HgBeS$_{2}$ (R3m, no. 160) by hybrid DFT (HSE06) => theoretical direct gap E$_{g}$,dir 1.897 eV
ordered CsCaSb$_{0.5}$As$_{0.5}$ (P4mm, no. 99) by DFT (r2SCAN) => theoretical VBM–CBM gap 2.06 eV
Zn$_{2}$LaMg$_{2}$ (I4/mmm, no. 139), under biaxial strain of -3% in the (110) plane by hybrid DFT (HSE06) => near-Fermi-level density of states (DOS, window half-width ≈ 0.2 eV) 0.666 states/eV per atom, mean biaxial stress (tension positive) -3.460 GPa
SnO (Pmn2$_{1}$, no. 31), under biaxial strain of +1% in the (001) plane by DFT (LDA) (remark: doubtful: it relaxed to a cell whose proportions differ from the given one's by over 8%) => softest optical mode frequency at q = 0 (negative if unstable) 98.84 1/cm
GePb$_{2}$ (P3m1, no. 156) by PBEsol+SOC (remark: doubtful: it includes the strain energy of another functional's geometry) => enthalpy of formation 0.31 eV per atom
GaNiV (I4mm, no. 107) by MACE-MPA-0 (machine-learned potential) => mean atomic volume 12.7 Å^3/atom
LaLuCu2O2Se2 (P4mm), -1.6% uniaxial strain along [100] by r2SCAN+D4 => energy relative to the unstrained structure 2.015 meV atom⁻¹, uniaxial normal stress (compression negative) -2.408 GPa
Zn$_{2}$PdTa$_{3}$ (P4/mmm, no. 123) by hybrid DFT (HSE06) (remark: without LO-TO splitting) => maximum zone-center phonon frequency (no LO-TO splitting) 229 1/cm
NaKAsH (P3m1, no. 156) by HISS => mean atomic volume 24.8 Å^3/atom
Ga$_{3}$RuCaLi (R3m, no. 160), biaxially strained by +1.5% in the (0001) plane, cell otherwise fixed by HISS+SOC => near-Fermi-level density of states (DOS, window half-width ≈ 0.2 eV) 0.395 states/eV per atom, energy relative to the unstrained structure 4.374 meV atom⁻¹, mean biaxial stress (tension positive) 2.579 GPa
MgZn4S3Se2 (R3m) by hybrid DFT (HSE06) (remark: doubtful: it includes the strain energy of another functional's geometry) => enthalpy of formation -1.04 eV per atom
Zn$_{3}$Cd$_{3}$S$_{2}$Se$_{4}$ (P3m1, no. 156), +1.6% [1$\bar{1}$00] uniaxial strain, lateral dimensions fixed by DFT (PBEsol) => energy relative to the unstrained structure 1.607 meV atom⁻¹, uniaxial normal stress (compression negative) 1.329 GPa
Pt$_{2}$FeSc (C2/m, no. 12) by DFT (PBEsol) => theoretical VBM–CBM gap 0.00 eV
AsSeO (I4/mmm, no. 139) by DFT (PBEsol) => softest optical mode frequency at q = 0 (negative if unstable) -202.6 1/cm
ordered HgSe$_{0.75}$Te$_{0.25}$ (R3m, no. 160) by DFT (PBEsol) => B$_{0}$ 48 GPa
PbCdSnTe3 (Imm2) by MACE-MPA-0 (machine-learned potential) => mean atomic volume 32.3 Å^3/atom
In$_{3}$AgLa$_{2}$ (P3m1, no. 156), P = 4.5 GPa by HISS => near-Fermi-level density of states (DOS, window half-width ≈ 0.2 eV) 0.124 states/eV per atom
PtZrSSe$_{3}$ (P3m1, no. 156) by HSE06+D3(BJ) (remark: doubtful: the gap is so narrow that the bands may be crossed or inverted) => theoretical VBM–CBM gap 0.14 eV
L12 Co$_{3}$Nb (Pm$\bar{3}$m, no. 221) by DFT (r2SCAN) => mean atomic volume 11.7 Å^3/atom
InWN3 (P21/m) by DFT (PBEsol) => ρ 7.422 g cm⁻³, average nearest-neighbor distance ⟨d$_{NN}$⟩ 1.931 Å, unit-cell edge length a 5.761 Å, lattice parameter b 3.426 Å, length of lattice vector c 7.857 Å, angle β between the conventional lattice vectors a and c 100.6 °
Ni$_{2}$Cu$_{3}$Ru (P3m1, no. 156) by rMS-RPBEl => mean atomic volume 11.7 Å^3/atom
Pd$_{3}$PtSr$_{2}$ (R$\bar{3}$m, no. 166), under biaxial strain of -1.6% in the (10$\bar{1}$0) plane by hybrid DFT (HSE06) => theoretical VBM–CBM gap 0.00 eV
Ta6CN5 (P-31m) by PET-MAD-S 1.6 (machine-learned potential) => G$_{VRH}$ 181.6 GPa, aggregate Young's modulus Y (VRH) 444.2 GPa, elastic stiffness c11 505.9 GPa, elastic stiffness c12 187.8 GPa, elastic stiffness c13 113.2 GPa, elastic stiffness c33 568.1 GPa
AlSc$_{6}$N$_{7}$ (Immm, no. 71) by DFT (r2SCAN) => softest optical mode frequency at q = 0 (negative if unstable) -100.0 1/cm
SnBi$_{2}$CaO$_{6}$ (R3, no. 146), uniaxial strain ε = -0.5% along [11$\bar{2}$0] by HSE12 => mean atomic volume 15.0 Å^3/atom
AuSb$_{2}$ (Pnnm, no. 58) by DFT (r2SCAN) => near-Fermi-level density of states (DOS, window half-width ≈ 0.2 eV) 0.449 states/eV per atom
Mo$_{2}$Nb (Cmcm, no. 63), P = 6 GPa by DFT (r2SCAN) => mean atomic volume 16.0 Å^3/atom
CaCo2P2 (I4/mmm) by DFT (LDA) => near-Fermi-level density of states (DOS, window half-width ≈ 0.2 eV) 0.671 states/eV per atom, near-E$_{F}$ spin polarization 7.32 %, largest single-site spin moment (m$_{max}$) 0.478 μ_B; vs measured: ordered moment = 0.35 μB (single crystal, for Co, 4.2 K, zero-field 59Co NMR)
InLu$_{2}$Se (R$\bar{3}$m, no. 166) by PET-MAD-S 1.6 (machine-learned potential) (remark: without LO-TO splitting) => maximum zone-center phonon frequency (no LO-TO splitting) 187 1/cm
SnZn$_{2}$TeSe$_{3}$ (Cm, no. 8) by DFT (PBEsol) => G$_{VRH}$ 21.38 GPa, aggregate Young's modulus Y (VRH) 54.56 GPa, ω$_{max}$(Γ) of the simulation cell 224.0 1/cm, E$_{mix}$ (ref. Zn$_{2}$SnSe$_{4}$ and Zn$_{2}$SnTe$_{4}$, both P$\bar{4}$2m) 9.144 meV atom⁻¹, ν$_{H}$ 0.276, longitudinal sound velocity v$_{l}$ (polycrystalline) 3.538 km s⁻¹
Cu$_{2}$NiCa (R3m, no. 160) by PET-OMat-S (machine-learned potential) => G$_{VRH}$ 28.73 GPa, aggregate Young's modulus Y (VRH) 74.85 GPa, elastic stiffness c11 154.1 GPa, elastic stiffness c12 60.81 GPa, elastic stiffness c13 21.94 GPa, elastic stiffness c33 87.81 GPa
AuLuBa$_{2}$O$_{6}$ (Fm$\bar{3}$m, no. 225) by DFT (r2SCAN) (remark: without LO-TO splitting) => maximum zone-center phonon frequency (no LO-TO splitting) 708 1/cm